Calculated properties

* MgBe3Ge4P8 [C2]: GW (G0W0@r²SCAN) 50th-percentile optical transition energy 5.404 eV
* CaNbO4 [P-1]: r²SCAN calculated bandgap 3.5 eV
* vacancy-ordered double perovskite Cs2SnBr6(111) surface [Fm-3m], 12.5 Å film: r²SCAN ionization potential (IP) 6.6 eV
* Zr4PN2 [Cmcm], O-for-N substitution (O_N), 1 in 8: HSE06 substitution energy -1.3 eV
* PdAu [C2/m]: r²SCAN density of electronic states g(E) within roughly 0.4 eV on either side of the Fermi level 0.849 states/eV per atom
* InGeBr3 [R-3]: PBEsol (remark: without LO-TO splitting) highest optical phonon frequency at Γ 160 1/cm
* PoBiBr [P3m1], 2D sheet, 1 layer: MS2 effective mass of electrons 0.13 m0
* perovskite KVF3, Sr-for-K substitution (Sr_K), 1 in 8: HSE06 (remark: not the ground state; doubtful: the moment doesn't fit the electron count, so bands are partly filled on this k-mesh) calculated maximum bandgap in the neighbourhood of the Fermi energy 2.676 eV, calculated HOMO-LUMO energy gap ΔE_HL 0.000 eV, net spin magnetic moment per cell 24.75 μB, largest atomic spin magnetic moment 2.446 μB
* HfZr2TiS2O6 [C2]: CAM-B3LYP (remark: doubtful: it includes the strain energy of another functional's geometry) enthalpy of mixing ΔH_mix from the C222 end members HfZr2TiO8 and HfZr2TiS8 236.3 meV/atom
* VPd3 [Pm-3m]: PET-OMat-S (machine-learned potential) volume 15 Å^3/atom [measured: VPd3 (I4/mmm): volume 14.34 Å³/atom (diffraction)]
* Zr2Ti2TeSe4S3 [Pm]: rev-vdW-DF2 E_form -1.3 eV/atom
* Nb6MnRh [Pm-3]: r²SCAN unit-cell parameter a 5.109 Å
* Nb5C4N [R-3m], S substituting for N, 1 in 4: MACE-MPA-0 (machine-learned potential) substitution energy 1.5 eV
* Ca2MgSe3 [Immm], (100) surface, 8.1 Å film: HISS calculated smallest direct gap 2.649 eV
* RbCdInCl6 [P312]: N12 calculated smallest direct gap 3.743 eV
* HfFe5 [F-43m], neutral antisite Hf on the Fe sublattice (Hf_Fe) (16-fold site), 24-atom cell: PBEsol density of electronic states g(E) within roughly 0.4 eV on either side of the Fermi level 0.968 states/eV per atom, spin polarization around the Fermi energy -23.68 %, net spin magnetic moment per cell 35 μB, largest atomic spin magnetic moment 2.768 μB
* Ba2Pt3PdGa4 [C222]: HSE06 density of electronic states g(E) within roughly 0.4 eV on either side of the Fermi level 0.442 states/eV per atom
* LaAg2Zn(11-20) surface [R-3m], 6.9 Å film: r²SCAN+SOC (remark: doubtful: it includes the strain energy of another functional's geometry) γ_surf 1.0 J/m2
* Ga2TeSe [C2/m], 2D sheet, 2 layers: HSE06+D3(BJ) effective mass of electrons 0.24 m0
* Ta4AuC2As [P-6m2]: PET-OMat-S (machine-learned potential) bulk elastic modulus 206 GPa
* chalcopyrite ZnSnSb2, Ta-for-Sn substitution (Ta_Sn), 1 in 8: AM05 net spin magnetic moment per cell 0.926 μB, largest atomic spin magnetic moment 0.500 μB
* Cs2GeBr6(111) surface [Fm-3m], 12.3 Å film: HSE06 calculated smallest direct gap 2.359 eV
* Zr4SnC2Sb [P-6m2], neutral Zr vacancy (V_Zr) (site 2 of 2), 32-atom cell: vdW-DF2 density of electronic states g(E) within roughly 0.4 eV on either side of the Fermi level 0.443 states/eV per atom
* In2PAs [Pmm2]: r²SCAN0 calculated maximum bandgap in the neighbourhood of the Fermi energy 1.737 eV, calculated HOMO-LUMO energy gap ΔE_HL 1.737 eV
* Sr3Ca2Al5Sn [P-6m2], Cd-for-Ca substitution (Cd_Ca), 25% Cd: r²SCAN unit-cell parameter a 5.692 Å, unit cell dimension c 10.75 Å, average nearest-neighbor distance at the 16-coordinate dopant site 3.756 Å, atomic volume change ΔΩ/Ω_0 -0.891 %
* Cd3HgSe2Te2 [Amm2], P-for-Te substitution (P_Te), 1 in 8: r²SCAN calculated maximum bandgap in the neighbourhood of the Fermi energy 0.475 eV, calculated HOMO-LUMO energy gap ΔE_HL 0.000 eV
* Pt4MgGa5 [Cm]: PET-OMat-S (machine-learned potential) VRH shear modulus G 41.88 GPa, Young's modulus E in the Hill approximation 112.8 GPa, ω_max(Γ) of the simulation cell 307.0 1/cm, enthalpy of mixing ΔH_mix from the P-3m1 end members Pt2Mg3 and Pt2Ga3 -31.87 meV/atom, Poisson's ratio (Voigt–Reuss–Hill average) 0.346, speed of sound (longitudinal, polycrystalline) 3.996 km/s
* HfSnO4 [Pmmm], Cl-for-O substitution (Cl_O) (next to 1 Hf and 2 Sn), 3.12% Cl: r²SCAN calculated maximum bandgap in the neighbourhood of the Fermi energy 2.449 eV, calculated HOMO-LUMO energy gap ΔE_HL 0.000 eV
* Sr2SnO4 [P42/ncm], Ru-for-Sr substitution (Ru_Sr), 1 in 8: EV93 (remark: doubtful) calculated maximum bandgap in the neighbourhood of the Fermi energy 0.627 eV [measured: undoped Sr2SnO4 (Cmce): optical gap 4.6 eV (roughly, at an unstated temperature, by optical absorption)]
* Ir3CuAl4(110) surface [P4/mmm], 4.2 Å film: MACE-MPA-0 (machine-learned potential) γ_surf 1.8 J/m2
* Nb5Mo4Co(110) surface [P4/mmm], 9.0 Å film: HSE06 calculated bandgap 0.0 eV
* KSr2InBr6 [R3], neutral antisite K on the Sr sublattice (K_Sr) (site 2 of 2), 30-atom cell, from the pure elements: AM05 (remark: doubtful: it includes the strain energy of another functional's geometry) ΔE_f 2.5 eV